Ti₂Ge₅C₇ (R3m, no. 160) was studied in HSE06, where its computed band gap equals 1.46 eV.

RbCuSe (P-6m2) (on the lattice of KCuSe) was studied in r2SCAN, where its computed band gap equals 0.73 eV.

Within DD-RSH-CAM, Na₂CaO₂ (sodium calcium oxide) (P3̄m1, no. 164) is found to have a computed band gap of 5.94 eV.

Ga₂BiAsO₈ (Cmmm, no. 65) was studied in HSE06, where its computed band gap equals 1.41 eV.

Within HSE06, beta-PbO2 (P42/mnm) is found to have a computed band gap of 0.36 eV. Experiment gives it an optical gap of 1.7 eV (β).

Ra2YSbO6 (Fm-3m) was studied in LDA, where its computed band gap equals 3.57 eV.

Within HISS, Zr₃As (zirconium arsenide) (Pm3̄n, no. 223) is found to have a computed band gap of 0.00 eV.

Ga4PAs2Sb (I-4) was studied in r2SCANh, where its computed band gap equals 1.29 eV.

Li₂MoOF₅ (Cm, no. 8) was studied in HSE06, where its computed band gap equals 3.40 eV.

Within HSE06, VP2 (C2/m) (-0.8% uniaxial strain along [001]) is found to have a computed band gap of 0.00 eV.

Within MN15, RbAgSe (rubidium silver selenide) (P6₃/mmc, no. 194) is found to have a computed band gap of 2.28 eV.

Within HISS, intermetallic Mo₂Cu (I4/mmm, no. 139) is found to have a computed band gap of 0.00 eV.

Within PBEsol, KLiO (potassium lithium oxide) (F4̄3m, no. 216) is found to have a computed band gap of 2.40 eV.

intermetallic Ba₂PdLi (R3m, no. 160) was studied in TPSS, where its computed band gap equals 0.00 eV.

intermetallic TiTaNb₂Mo₄ (R3̄m, no. 166) (with the lattice vectors of TiTaW₂Mo₄) was studied in MS-PBEl, where its computed band gap equals 0.00 eV.

Within HSE06, intermetallic Mg₂Sc₂Ni (Fmmm, no. 69) is found to have a computed band gap of 0.00 eV.

Within HSE06, TlInCd₂F₄Cl₂ (I4mm, no. 107) (at 2 gigapascals) is found to have a computed band gap of 2.50 eV.

CdBe₄S₂Se₃ (Imm2, no. 44) (under uniaxial strain of +1.5% in the [010] direction) was studied in PBEsol, where its computed band gap equals 2.01 eV.

MgS₂ (magnesium sulfide) (Pnnm, no. 58) was studied in HSE06, where its computed band gap equals 3.09 eV.

Rb₃Au₂I (rubidium gold iodide) (Immm, no. 71) was studied in DD-r2SCANH, where its computed band gap equals 4.42 eV.

Within HISS, TiWSi (titanium tungsten silicide) (Pnma, no. 62) is found to have a computed band gap of 0.00 eV.

Within HSE06, Mg2CdZnSe3S (Cm) is found to have a computed band gap of 2.81 eV.

YNbO₄ (yttrium niobium oxide) (P2/c, no. 13) (at 2.5 gigapascals) was studied in rev-vdW-DF2, where its computed band gap equals 3.30 eV. Experimentally, YNbO4 (monoclinic fergusonite, C2/c) at ambient pressure has a band gap of 4.55 eV (powder, UV-vis diffuse reflectance).

Within PBEsol, KInC₂O₆ (R3̄, no. 148) is found to have a computed band gap of 3.44 eV.